Simulation summary

1. Li$_4$BrCl$_3$ (P$\bar{4}$3m): DD-RSH-CAM with spin-orbit coupling theoretical bandgap 9.0 eV
2. ScOF (scandium oxyfluoride) (Fddd): GW (G₀W₀@r2SCAN) theoretical bandgap 7.8 eV
3. NaTaF6 (R-3): GW (G₀W₀@r2SCAN) theoretical bandgap 11.8 eV
4. WB2P4 (P63mc): DFT-r2SCAN theoretical bandgap 0.8 eV
5. BaP$_3$ (C2/m): DFT-HSE06 theoretical bandgap 1.2 eV
6. BaCaSe$_2$ (R$\bar{3}$m): r2SCAN+rVV10 theoretical bandgap 2.2 eV
7. LaRuGe (Cmcm): DFT-r2SCAN theoretical bandgap 0.0 eV
8. ZnSb2O6 (P-31m): DFT-HSE06 theoretical bandgap 3.5 eV [experiment: ZnSb2O6 (P42/mnm): optical gap = 3.38 eV (the weak onset of a forbidden direct transition, at an unstated temperature, from a Tauc plot, on a single crystal)]
9. ScZrS$_3$ (P3m1): DFT-r2SCAN theoretical bandgap 0.0 eV
10. BaSb$_2$O$_6$ (barium antimonate) (P$\bar{3}$1m): evGW0 theoretical bandgap 5.8 eV
11. PbFCl-type NdSeF: DFT-HSE06 (remark: 4f levels left out) theoretical bandgap 1.7 eV
12. Cs$_2$ZnH$_4$ (P$\bar{3}$m1): DFT-HSE06 theoretical bandgap 4.2 eV
13. K$_2$TiTeO$_6$ (R3): DFT-HSE06 theoretical bandgap 4.1 eV
14. YCuSe$_2$ (P2/m): DFT-HSE06 theoretical bandgap 1.6 eV
15. Cu$_3$Mg$_2$TaO$_6$ (C2/m): DFT-HSE06 theoretical bandgap 3.1 eV
16. NaRh$_2$ZnSb (I4/mmm): r2SCAN+rVV10 theoretical bandgap 0.0 eV
17. zinc aluminate spinel: DFT-HSE06 theoretical bandgap 6.0 eV
18. RbTlO$_2$ (P6$_3$/mmc): DFT-HSE06 theoretical bandgap 2.1 eV
19. ThCuSb$_2$ (P4/nmm): DFT-PBEsol theoretical bandgap 0.0 eV
20. wurtzite magnesium selenide (P6$_3$mc): DFT-HSE06 theoretical bandgap 3.6 eV [experiment: MgSe (zinc blende, F-43m): band gap = 4.05 eV (300 K)]
21. GeO$_2$ (germanium dioxide) (Pnma): DFT-HSE06 theoretical bandgap 4.6 eV [experiment: GeO2 (rutile, P42/mnm): band gap = 4.68 eV]
22. KSb4F13 (I-4): DFT-HSE06 theoretical bandgap 6.1 eV
23. CrTiO$_5$ (P4/n): DD-r2SCANH theoretical bandgap 3.0 eV
24. KZn4P3 (#166): DFT-HSE06 theoretical bandgap 1.2 eV
25. Tl3AgO2F4 (P21/m): DFT-HSE06 theoretical bandgap 1.4 eV
26. SrSc$_2$Se$_4$ (Pnma): r2SCAN+rVV10 theoretical bandgap 1.3 eV
27. YNbN$_2$Br$_2$ (P2/c): DFT-HSE06 theoretical bandgap 2.9 eV
28. delafossite copper aluminum oxide (R$\bar{3}$m): DFT-HSE06 theoretical bandgap 3.5 eV
29. NbO$_2$I (P2$_1$/m): DFT-HSE06 theoretical bandgap 1.7 eV
30. Li$_5$AlO$_4$ (pentalithium aluminate) (Pmmn): DFT-HSE06 theoretical bandgap 6.8 eV
31. LiYS2 (R-3m): DFT-HSE06 theoretical bandgap 2.8 eV
32. NaMgF$_3$ (sodium magnesium fluoride) (Cmcm): TASK theoretical bandgap 11.0 eV